At the WC level, cubic lanthanum hexaboride (LaB6) [Pm-3m] (at 8 gigapascals) shows an average volume per atom of 10 Å3/atom. In the lab, LaB6 (Pm-3m) at ambient pressure shows a volume of 10.26 Å³/atom (diffraction).
At the DFT (PBEsol) level, rhombohedral ZrGa2SrO6 [R32] shows an average volume per atom of 11 Å3/atom.
According to non-SCC DFTB (tight binding), quartz (silica) [P3221] (biaxially strained by +0.8% in the (0001) plane) has an average volume per atom of 12 Å3/atom. In the lab, unstrained SiO2 (P3221) shows a volume of 12.55 Å³/atom (diffraction).
According to DFT (PBE), Re2Ag [Cmmm] has an average volume per atom of 16 Å3/atom.
At the DFT (PBEsol) level, trigonal ZrHfSiO6 [P3m1] shows an average volume per atom of 10 Å3/atom.
According to DFT (PBEsol), orthorhombic NiCoGeSi [Pmm2] (uniaxial strain ∥ [100]: -1.5%) has an average volume per atom of 12 Å3/atom.
At the DFT (PBEsol) level, rhombohedral KNbO3 [R3m] (+2% uniaxial strain along [11-20]) shows an average volume per atom of 13 Å3/atom. In experiments on unstrained KNbO3 (P4mm), the volume is 12.98 Å³/atom (diffraction).
According to DFT (PBEsol), cubic Ni2Zr [Fd-3m] has an average volume per atom of 14 Å3/atom. As measured, it has a volume of 13.84 Å³/atom (diffraction).